Formula  Symmetry  Case  observed  Method  Result
trigonal ordered BiBr$_{1.5}$Cl$_{1.5}$  P3, trigonal  -  -  HSE06+D3  cell volume per atom 28.4 Å³ per atom
orthorhombic InLiF$_4$  Pbcn, orthorhombic  -  -  r²SCAN+rVV10  mass density 4.82 g/cm^3; cohesive energy per atom 4.29 eV per atom
Ca5Sn2S8  Immm  -  -  DFT (r2SCAN)  mass density 3.12 g/cm^3; energy relative to competing phases 36 meV per atom; cohesive energy per atom 4.47 eV per atom
tetragonal SrCs$_2$H$_4$  I4/mmm, tetragonal  -  -  DFT (r2SCAN)  net spin moment 0.00 Bohr magnetons per atom
monoclinic TiAu$_2$PdO$_6$  C2/m, monoclinic  -  -  rev-vdW-DF2  mass density 8.30 g/cm^3; energy relative to competing phases 63 meV per atom
rocksalt strontium selenide  Fm$\bar{3}$m, cubic  -  smallest direct gap = 4.47 eV (single crystal, optical spectra), band gap = 3.81 eV (single crystal, optical spectra)  hybrid DFT (HSE06)  theoretical direct band gap 3.74 eV; theoretical band-gap energy (incl. SOC) 2.95 eV
KHgBi  P63/mmc  -  -  r²SCAN+rVV10  mass density 6.98 g/cm^3; cohesive energy per atom 1.76 eV per atom; total density of states (TDOS) at E$_F$ 0.06 per eV per atom
Be2PoTe  P3m1  gap: HSE06, wavelength: 589, thickness: 500  -  r²SCAN+rVV10 with independent particles and HSE06's gap, at long wavelengths  static refractive index in the independent-particle approximation 2.73; long-wavelength birefringence in the independent-particle approximation 0.032
rhombohedral Pb$_3$Te$_4$  R$\bar{3}$m, rhombohedral  -  -  DFT (r2SCAN)  theoretical band gap 0.00 eV
orthorhombic dicalcium plumbide  Pnma, orthorhombic  -  -  rev-vdW-DF2  cell volume per atom 31.5 Å³ per atom
rhombohedral GaCu$_2$Sr(10$\bar{1}$4)  R$\bar{3}$m, rhombohedral  -  -  DFT (PBE)  workfunction 3.20 eV
cubic Ni$_4$ZrCa  F$\bar{4}$3m, cubic  -  -  DFT (r2SCAN)  cell volume per atom 14.2 Å³ per atom
rhombohedral GaYSr$_3$O$_6$  R$\bar{3}$c, rhombohedral  -  -  DFT (r2SCAN)  theoretical direct band gap 4.15 eV
monoclinic Dy$_3$CaNa$_5$Cl$_{16}$  P2, monoclinic  -  -  r²SCAN+rVV10  mass density 2.91 g/cm^3; energy relative to competing phases 37 meV per atom
cubic PtCs$_2$H$_6$  Fm$\bar{3}$m, cubic  Ba$_\text{Cs}$ center  -  hybrid DFT (HSE06)  E$_A$ − E$_{VBM}$ of the defect (HSE06) 4.89 eV
rhombohedral ZnPbF$_6$  R$\bar{3}$, rhombohedral  -  -  r²SCAN's bands and phonons, by Fröhlich's formula  Fröhlich α (electron or hole, whichever is larger) with r2SCAN phonons 8.8